Simulation summary

MgCdZnO3 in Cm, +3% shear strain between [010] and [001] / DFT-PBEsol / total energy per atom referenced to zero strain: 1.908 meV/atom / shear stress: 1.559 GPa
wurtzite lithium bromide in P63mc / DFT-PBEsol / polycrystalline shear modulus in the Voigt-Reuss-Hill approximation: 5.99 GPa / aggregate Young's modulus Y (VRH): 16.40 GPa / E − E_rocksalt: 15.24 meV/atom / Voigt-Reuss-Hill Poisson ratio ν_VRH: 0.370 / isotropic aggregate VP: 3.136 km/s [measured: LiBr (NaCl structure, Fm-3m): shear modulus = 15.02 GPa (polycrystal, 298 K, Voigt-Reuss-Hill average of single-crystal constants, from single-crystal elastic constants), Young's modulus = 37.67 GPa (polycrystal, 298 K, Voigt-Reuss-Hill average of single-crystal constants, from single-crystal elastic constants), Poisson's ratio = 0.255 (polycrystal, 298 K, Voigt-Reuss-Hill average of single-crystal constants, from single-crystal elastic constants), longitudinal speed of sound = 3.622 km/s (polycrystal, derived from elastic constants and density, VRH average)]
YLuCl6, two-dimensional (2D) nanosheet / DFT-PBEsol / unit cell dimension a: 6.765 angstrom / mean nearest-neighbour distance: 2.581 angstrom / out-of-plane distance between the outermost atoms: 2.948 angstrom / min. Cl–1NN distance: 2.575 angstrom / longest Cl bond length in the first coordination shell: 2.626 angstrom
rhombohedral ZrTa4C5 in R-3m / DFT-PBEsol / electronic density of states near the Fermi level (within about 0.2 eV): 0.280 states/eV per atom
Ga3AlAs4 in Pmm2, +3% uniaxial strain along [100], other dimensions held / PET-OMAD-S (machine-learned potential) / total energy per atom referenced to zero strain: 7.193 meV/atom / σ_uniaxial (tensile > 0): 3.306 GPa
rhodochrosite (manganese carbonate) in R-3c, AFM, alternating (0001) planes / DFT-PBE / crystallographic density Dx: 3.615 g/cm³ / mean nearest-neighbour distance: 1.480 angstrom [measured: MnCO3 (hexagonal, R-3c): density = 3.7 g/cm³ (298 K)]
rhombohedral Ba2LaTaO6 in R-3, biaxially strained by +4.5% in the (0001) plane, cell otherwise fixed / PW91 (remark: doubtful) / hole conductivity effective mass (directional harmonic mean): 2.791 m_e
hexagonal diamond silicon in P63/mmc, uniaxial strain ∥ [1-100]: +0.5% / modified Tersoff (force field) (remark: without LO-TO splitting) / top zone-centre optical mode: 620 1/cm [measured: unstrained Si (4-layer polytype, P63/mmc): highest zone-centre phonon = 516 cm⁻¹ (powder, Raman at room temperature)]
tetragonal WMoO6 in P4/nmm / DFT-PBEsol / computed bandgap energy: 0.1 eV
trigonal TaW3S7Se in P3m1, (0001)-plane biaxial strain: -3% / rev-vdW-DF2 / electronic density of states near the Fermi level (within about 0.4 eV): 0.184 states/eV per atom / total energy per atom referenced to zero strain: 31.17 meV/atom / direction-averaged in-plane stress σip (positive for tension): -9.326 GPa
orthorhombic Sn2TiSiO8 in Cmm2 / SevenNet-0 (machine-learned potential) / polycrystalline shear modulus in the Voigt-Reuss-Hill approximation: 102.0 GPa / aggregate Young's modulus Y (VRH): 260.7 GPa
monoclinic Sn3S2Se4 in C2/m / GW (G0W0@PBE) / computed direct gap Eg,dir: 1.447 eV
hexagonal yttrium monotelluride in P-6m2, (0001)-plane biaxial strain: +1.5% / DFT-PBEsol / electronic density of states near the Fermi level (within about 0.2 eV): 1.379 states/eV per atom / ⟨vF⟩: 2.634 10⁵ m/s
rhombohedral YSc2GaN4 in R-3m, using the YSc2InN4 cell parameters / WC / computed bandgap energy: 0.5 eV
cubic SnSi3Ge4 in P-43m, (111)-plane biaxial strain: -1.5% / DFT-PBE / computed bandgap energy: 0.2 eV
quartz (silica) in P3221 / PBE+D3(BJ) / computed direct gap Eg,dir: 6.008 eV [measured: SiO2 (P42/mnm): optical gap = 8.75 eV (single crystal, 290 K, optical absorption threshold)]
trigonal ScInAl2N4 in P3m1, (11-20)-plane biaxial strain: -2.25% / GW (G0W0@PBE) / computed direct gap Eg,dir: 2.700 eV
hexagonal LaAgO2 in P63/mmc, pressure: 20 GPa / BLYP / static relative permittivity: 10
Al3PAs2 in I-4m2, -2.25% uniaxial strain along [100] / DFT-r2SCAN / total energy per atom referenced to zero strain: 4.504 meV/atom / σ_uniaxial (tensile > 0): -2.936 GPa
tetragonal HgZnSb in P4/nmm, using the NaZnSb cell parameters / rSCAN / electronic density of states near the Fermi level (within about 0.2 eV): 0.390 states/eV per atom
hexagonal HfCoB in P-62m / MACE-MPA-0 (machine-learned potential) / bulk modulus B: 210 GPa
orthorhombic HfTaSi in Ima2 / DFT-PBEsol / atomic volume: 17 Å³/atom
trigonal CsLiSO in P3m1 / DFT-PBE / effective mass of electrons: 0.66 m_e
HgCd3S2Se2 in Pmm2 / DFT-r2SCAN / E_form: -0.6 eV atom⁻¹
rhombohedral PtNiSi4 in R-3m, pressure: 2.5 GPa / DFT-PBE / atomic volume: 15 Å³/atom
monoclinic CoPdGe2 in P21 / DFT-r2SCAN / electronic density of states near the Fermi level (within about 0.2 eV): 0.468 states/eV per atom
rhombohedral NaLi6BiO6 in R-3m / DFT-PBEsol / computed direct gap Eg,dir: 1.364 eV
trigonal ScInN2 in P3m1 / SevenNet-0 (machine-learned potential) (remark: without LO-TO splitting) / top zone-centre optical mode: 552 1/cm
trigonal MoSi3C4 in P3m1 / SCAN (remark: doubtful: the average over energy may be far from the value at the Fermi level itself, and can even change the other way) / electronic density of states near the Fermi level (within about 0.4 eV): 0.211 states/eV per atom
monoclinic SiSI2 in C2/m, uniaxial strain ∥ [010]: +3% / optB86b-vdW / computed bandgap energy: 0.0 eV
monoclinic Mn2AlSb in P21, uniaxial strain ∥ [001]: +1% / MACE-MPA-0 (machine-learned potential) / atomic volume: 15 Å³/atom
orthorhombic In2AlAs2Sb in Imm2 / DFT (LDA) / wavenumber of the lowest-lying optical phonon at the Brillouin zone centre (negative if imaginary): 46.17 1/cm